Calculated properties

Calculations on orthorhombic C4Ta3Zr [Pmmm, #47] with r²SCAN+SOC yield an atomic volume of 11.5 A^3/atom.
Calculations on cubic Ir3Rh [Pm-3m, #221] with PET-OMat-S (machine-learned potential) yield an atomic volume of 14.4 A^3/atom.
With HISS, we obtain for trigonal Nb2Ru [P-3m1, #164] (at 4 gigapascals) (remark: without LO-TO splitting) a highest Γ-point phonon frequency of 271 cm-1.
Calculations on orthorhombic Cu2SSnTe2 [Cmc21, #36] with r2SCAN yield a highest zone-center phonon frequency of the computed cell of 272.7 cm-1.
Calculations on tetragonal Ba2O4Y [I4/mmm, #139] with AM05 yield a mean density of states in a window of roughly ±0.2 eV centred on EF of 1.319 states/eV per atom.
Calculations on rhombohedral LuO3Y [R32, #155] with r2SCAN (remark: without LO-TO splitting) yield a highest Γ-point phonon frequency of 600 cm-1.
Calculations on Sc3AuIn2Al3 [P-62m] with r2SCAN yield a formation energy of -0.59 eV/atom.
Calculations on wurtzite CdSe [P63mc, #186] (biaxial ε∥ = +0.5%, (10-10) plane) with PBEsol yield an atomic volume of 28.4 A^3/atom. Experiment gives unstrained CdSe (P63mc) a volume of 28.05 Å³/atom (diffraction).